DFT results

Q: What does hybrid DFT (HSE06) give for rhombohedral CdGaSbS (No. 160)?
A: The calculated smallest direct band-gap energy Eg,dir is 0.87 eV and the calculated Eg^SOC is 0.65 eV.

Q: What does hybrid DFT (HSE06) give for orthorhombic TiSn3O8 (No. 71)?
A: The calculated smallest direct band-gap energy Eg,dir is 3.83 eV, the calculated Eg^SOC is 3.83 eV, the mass density is 6.35 g/cm³ and the decomposition energy (negative if stable) is 32 meV per atom.

Q: What does hybrid DFT (HSE06) give for MgBe2Se3 (Cc)?
A: The calculated smallest direct band-gap energy Eg,dir is 3.84 eV, the mass density is 3.90 g/cm³ and the decomposition energy (negative if stable) is 52 meV per atom.

Q: What does hybrid DFT (HSE06) give for altaite (PbTe)?
A: The calculated smallest direct band-gap energy Eg,dir is 1.16 eV.
In the lab, it shows a smallest direct gap of 0.32 eV (rocksalt, 300 K, direct).

Q: What does hybrid DFT (HSE06) give for tetragonal HfGeO4 (No. 141)?
A: The calculated smallest direct band-gap energy Eg,dir is 6.26 eV.

Task: estimate the hybrid DFT (HSE06) result for tetragonal AgZn2InTe4 (No. 82).
Answer: calculated smallest direct band-gap energy Eg,dir 1.33 eV

Q: What does hybrid DFT (HSE06) give for alpha-ZrNI (No. 59)?
A: The calculated smallest direct band-gap energy Eg,dir is 2.19 eV and the calculated Eg^SOC is 2.02 eV.

Q: What does hybrid DFT (HSE06) give for tetragonal Sr5Ag2O8 (No. 139)?
A: The calculated smallest direct band-gap energy Eg,dir is 2.34 eV.

Task: estimate the hybrid DFT (HSE06) result for rhombohedral Cd5Te4S (No. 160).
Answer: calculated smallest direct band-gap energy Eg,dir 1.11 eV and calculated Eg^SOC 0.82 eV

Q: What does hybrid DFT (HSE06) give for orthorhombic Sm4O4Se3 (No. 38) (remark: 4f levels left out)?
A: The calculated smallest direct band-gap energy Eg,dir is 2.14 eV.
In experiments on Sm4O4Se3 (Amm2), the optical gap is 1.9 eV (roughly, at an unstated temperature, by diffuse reflectance).

Q: What does r²SCAN+U give for tetragonal GaMoO4 (No. 109)?
A: The calculated smallest direct band-gap energy Eg,dir is 2.22 eV.

Task: estimate the hybrid DFT (HSE06) result for pyrochlore Sc2Si2O7.
Answer: calculated smallest direct band-gap energy Eg,dir 5.78 eV

Q: What does hybrid DFT (HSE06) give for triclinic CaNbO4 (No. 2)?
A: The calculated smallest direct band-gap energy Eg,dir is 4.77 eV and the calculated Eg^SOC is 4.71 eV.

Task: estimate the hybrid DFT (HSE06) result for tetragonal Cu2BeGeS4 (No. 82).
Answer: calculated smallest direct band-gap energy Eg,dir 2.46 eV, calculated Eg^SOC 2.35 eV, mass density 4.03 g/cm³ and decomposition energy (negative if stable) -13 meV per atom

Task: estimate the hybrid DFT (HSE06) result for K2PdS2 (Immm).
Answer: calculated smallest direct band-gap energy Eg,dir 2.80 eV and calculated Eg^SOC 2.24 eV

Task: estimate the hybrid DFT (HSE06) result for orthorhombic Ho3CoO6 (No. 36) (remark: 4f levels left out).
Answer: calculated smallest direct band-gap energy Eg,dir 3.29 eV

Q: What does hybrid DFT (HSE06) give for KBa2I5 (P21/c)?
A: The calculated smallest direct band-gap energy Eg,dir is 4.64 eV.

Task: estimate the hybrid DFT (HSE06) result for hexagonal Ga2TeSe (No. 187).
Answer: calculated smallest direct band-gap energy Eg,dir 0.98 eV and calculated Eg^SOC 0.85 eV
In experiments on GaTe0.5Se0.5 (alloy, monoclinic, C2/m), the band gap is 1.8 eV (nanostructure, photoluminescence).

Q: What does hybrid DFT (HSE06) give for Sr5Au2O8 (I4/mmm)?
A: The calculated smallest direct band-gap energy Eg,dir is 2.97 eV and the calculated Eg^SOC is 2.95 eV.

Task: estimate the hybrid DFT (HSE06) result for orthorhombic CdAlSbSe (No. 29).
Answer: calculated smallest direct band-gap energy Eg,dir 1.78 eV and calculated Eg^SOC 1.60 eV

Q: What does r²SCAN+U give for rhombohedral V3MoO6 (No. 146)?
A: The calculated smallest direct band-gap energy Eg,dir is 0.84 eV and the calculated Eg^SOC is 0.81 eV.

Task: estimate the hybrid DFT (HSE06) result for triclinic AuIn3O6 (No. 2).
Answer: calculated smallest direct band-gap energy Eg,dir 2.94 eV and calculated Eg^SOC 2.57 eV

Q: What does hybrid DFT (HSE06) give for triclinic Mg2Zr5O12 (No. 2)?
A: The calculated smallest direct band-gap energy Eg,dir is 5.72 eV and the calculated Eg^SOC is 5.70 eV.

Q: What does hybrid DFT (HSE06) give for arsenopyrite-type IrN2?
A: The calculated smallest direct band-gap energy Eg,dir is 1.77 eV and the calculated Eg^SOC is 1.13 eV.

Q: What does hybrid DFT (HSE06) give for tetragonal Cd2SnSiP4 (No. 82)?
A: The calculated smallest direct band-gap energy Eg,dir is 1.96 eV and the calculated Eg^SOC is 1.95 eV.

Task: estimate the hybrid DFT (HSE06) result for LiCuZrTe3 (Pnma).
Answer: calculated smallest direct band-gap energy Eg,dir 0.82 eV and calculated Eg^SOC 0.61 eV

Task: estimate the hybrid DFT (HSE06) result for CsK2Sc(PO4)2 (P-3m1).
Answer: calculated smallest direct band-gap energy Eg,dir 6.28 eV and calculated Eg^SOC 6.14 eV

Task: estimate the hybrid DFT (HSE06) result for monoclinic InSbSe (No. 12).
Answer: calculated smallest direct band-gap energy Eg,dir 1.62 eV and calculated Eg^SOC 1.37 eV

Task: estimate the hybrid DFT (HSE06) result for Ba2CuGe2O7 (P-421m).
Answer: calculated smallest direct band-gap energy Eg,dir 3.93 eV, mass density 5.02 g/cm³ and decomposition energy (negative if stable) 13 meV per atom

Q: What does hybrid DFT (HSE06) give for orthorhombic NaSi2N3 (No. 36)?
A: The calculated smallest direct band-gap energy Eg,dir is 5.84 eV, the mass density is 3.19 g/cm³ and the decomposition energy (negative if stable) is -126 meV per atom.

Q: What does PBE0 give for monoclinic ScGaO3 (No. 12)?
A: The calculated smallest direct band-gap energy Eg,dir is 6.06 eV, the mass density is 4.59 g/cm³ and the decomposition energy (negative if stable) is -10 meV per atom.

Q: What does hybrid DFT (HSE06) give for triclinic TiMo3Sb4O4F36 (No. 1)?
A: The calculated smallest direct band-gap energy Eg,dir is 4.31 eV.